Simulation summary

Mg2Ti4CN (P-3m1), B substituting for C, 1 in 4 by DFT (r2SCAN) -> cell length a 3.084 angstrom, length of lattice vector c 14.75 angstrom, average nearest-neighbor distance at the 6-coordinate dopant site 2.158 angstrom, atomic volume change ΔΩ/Ω$_{0}$ 0.979 %
orthorhombic KMg$_{3}$CdP$_{3}$ (Pmm2) by hybrid DFT (HSE06) -> cell length a 4.335 angstrom, b-axis length 4.353 angstrom, length of lattice vector c 10.20 angstrom, density 2.737 g/cm3, average nearest-neighbor distance 2.708 angstrom, mean K–neighbor distance (20 nearest neighbors) 3.995 angstrom
monoclinic Ta$_{7}$WC$_{4}$ (Pm) by DFT (r2SCAN) -> cell length a 5.374 angstrom, b-axis length 3.105 angstrom, length of lattice vector c 9.794 angstrom
trigonal Zr$_{3}$SSe$_{5}$ (P31m) by HSE06+D3 -> cell length a 6.503 angstrom, length of lattice vector c 6.283 angstrom, density 5.055 g/cm3, average nearest-neighbor distance 2.625 angstrom, average interlayer distance d 6.283 angstrom
tetragonal YUO$_{4}$ (I4$_{1}$/amd) by DFT-PBEsol -> cell length a 5.297 angstrom, length of lattice vector c 10.56 angstrom
orthorhombic Ca$_{4}$Cu$_{3}$Al (Pmm2), substitutional silver impurity at the copper site (Ag$_\text{Cu}$) (site 1 of 3), 1-in-12 replacement by DFT (r2SCAN) -> cell length a 4.201 angstrom, b-axis length 4.370 angstrom, length of lattice vector c 10.92 angstrom, average nearest-neighbor distance at the 2-coordinate dopant site 2.636 angstrom, atomic volume change ΔΩ/Ω$_{0}$ 0.862 %
tetragonal Sc$_{3}$PdNi$_{2}$ (P4/mmm), substitutional iron impurity at the nickel site (Fe$_\text{Ni}$), 1-in-8 replacement by DFT (r2SCAN) -> cell length a 3.177 angstrom, length of lattice vector c 9.674 angstrom, average nearest-neighbor distance at the 8-coordinate dopant site 2.720 angstrom, atomic volume change ΔΩ/Ω$_{0}$ -0.413 %
hexagonal ZnTe (P6$_{4}$22), substitutional beryllium impurity at the zinc site (Be$_\text{Zn}$), 1-in-12 replacement by hybrid DFT (HSE06) -> cell length a 4.292 angstrom, length of lattice vector c 9.670 angstrom, average nearest-neighbor distance at the 4-coordinate dopant site 2.531 angstrom, atomic volume change ΔΩ/Ω$_{0}$ -1.929 %
Ti2PtSi2 (P4/mbm) by DFT (r2SCAN) -> cell length a 6.196 angstrom, length of lattice vector c 3.827 angstrom, density 7.845 g/cm3, average nearest-neighbor distance 2.449 angstrom, shortest interatomic distance 2.313 angstrom
LaCu2Zn4 (I4/mmm) by DFT (r2SCAN) -> cell length a 6.639 angstrom, length of lattice vector c 5.124 angstrom, density 7.758 g/cm3, average nearest-neighbor distance 2.598 angstrom, shortest interatomic distance 2.541 angstrom
half-Heusler VRuSb (F-43m) by DFT (r2SCAN) -> cell length a 6.007 angstrom; vs experiment: a = 6.065 Å (experimental value quoted from Evers et al.)
tetragonal Ca$_{6}$ZrSe$_{8}$ (I4/mmm), substitutional iodine impurity at the selenium site (I$_\text{Se}$) (6-fold site), 1-in-16 replacement by DFT (r2SCAN) -> cell length a 8.362 angstrom, length of lattice vector c 11.83 angstrom, average nearest-neighbor distance at the 6-coordinate dopant site 3.105 angstrom, atomic volume change ΔΩ/Ω$_{0}$ 1.209 %